DFT results

With r²SCAN+D3(BJ), we obtain for orthorhombic SnCl3Br [Pmn21, #31] a volume per atom of 33 Å³/atom. Calculations on monoclinic Co6Ga2Al [C2/m, #12] with MACE-MPA-0 (machine-learned potential) yield a volume per atom of 12 Å³/atom. Calculations on rhombohedral ordered Cd0.75Zn0.25S [R-3m, #166] with MACE-MPA-0 (machine-learned potential) yield a volume per atom of 20 Å³/atom. With LDA, we obtain for 6R-TaSe2 (at 1.5 GPa) a volume per atom of 20 Å³/atom. When TaSe2 (P63/mmc) at ambient pressure is measured, the volume is 21.67 Å³/atom (diffraction). With r2SCAN, we obtain for tetragonal VTa2Si2 [P4/mbm, #127] a volume per atom of 15 Å³/atom. With PBEsol, we obtain for cubic V6PdPt [Pm-3, #200] a volume per atom of 13 Å³/atom. With EAM (force field), we obtain for MoWPt4 [C2/m] (-0.8% biaxial strain in the (100) plane) a volume per atom of 16 Å³/atom. With r2SCAN, we obtain for rhombohedral Cu3AuS2 [R32, #155] a volume per atom of 19 Å³/atom.